Al2AsP (space group R3m)
functional: PBE+D3
transverse speed of sound in a polycrystal: 3.832 km/s
elastic Debye temperature: 453.2 K

rutile cobalt(II) fluoride, constrained to the MnF2 lattice
functional: PBEsol
transverse speed of sound in a polycrystal: 2.361 km/s
elastic Debye temperature: 336.1 K
measured: unstrained CoF2 (P42/mnm): Debye temperature = 428 K (from elastic constants); unstrained CoF2 (rutile, P42/mnm): transverse speed of sound = 2.92 km/s (polycrystal)

AsBa2Li2P (space group Pmm2)
functional: PBE
transverse speed of sound in a polycrystal: 2.400 km/s
elastic Debye temperature: 265.1 K

hexagonal diamond silicon (space group P63/mmc)
functional: spline MEAM (force field)
transverse speed of sound in a polycrystal: 4.722 km/s
elastic Debye temperature: 577.2 K
measured: Si (3-layer polytype, Fd-3m): Debye temperature = 625 K (calorimetric, fitted where Cm = half of 3R); Si (Fd-3m): transverse speed of sound = 5.41 km/s

zinc-blende SiSn
functional: GFN1-xTB (tight binding)
transverse speed of sound in a polycrystal: 2.347 km/s
elastic Debye temperature: 259.8 K

copper gallium sulfide (space group Amm2)
functional: SevenNet-0+D3(BJ) (machine-learned potential)
transverse speed of sound in a polycrystal: 2.067 km/s
elastic Debye temperature: 261.9 K
measured: CuGaS2 (I-42d): Debye temperature = 356 K (single crystal)

anatase hafnium oxide
functional: PBE
transverse speed of sound in a polycrystal: 2.420 km/s
elastic Debye temperature: 334.8 K
measured: HfO2 (P21/c): Debye temperature = 484 K (polycrystal, from elastic constants, from sonic-resonance elastic moduli)

Hg4S2SeTe (space group P1), P1 ordering, 58% unlike pairs
functional: PET-OMat-S (machine-learned potential)
transverse speed of sound in a polycrystal: 1.360 km/s
elastic Debye temperature: 146.2 K

Ag2CdPb (space group Pmm2)
functional: PBE
transverse speed of sound in a polycrystal: 0.882 km/s
elastic Debye temperature: 106.1 K

MgO10Si4Zn (space group Amm2)
functional: PBE
transverse speed of sound in a polycrystal: 4.607 km/s
elastic Debye temperature: 714.7 K

C8GeSi7 (space group P3m1)
functional: PBE
transverse speed of sound in a polycrystal: 7.139 km/s
elastic Debye temperature: 1061 K

AsB6N5 (space group Cm)
functional: r2SCAN
transverse speed of sound in a polycrystal: 8.062 km/s
elastic Debye temperature: 1373 K

zinc-blende ZnSe (space group F-43m)
functional: r2SCAN+D3(BJ)
transverse speed of sound in a polycrystal: 2.396 km/s
elastic Debye temperature: 283.5 K
measured: transverse speed of sound = 2.46 km/s, Debye temperature = 273 K (cubic, 300 K)

VW3 (space group Cmmm)
functional: PBEsol
transverse speed of sound in a polycrystal: 2.772 km/s
elastic Debye temperature: 373.9 K

GeSn (space group P-3m1)
functional: PBEsol
transverse speed of sound in a polycrystal: 1.950 km/s
elastic Debye temperature: 212.3 K

Ge2TaTi (space group Amm2)
functional: PBEsol
transverse speed of sound in a polycrystal: 2.224 km/s
elastic Debye temperature: 295.2 K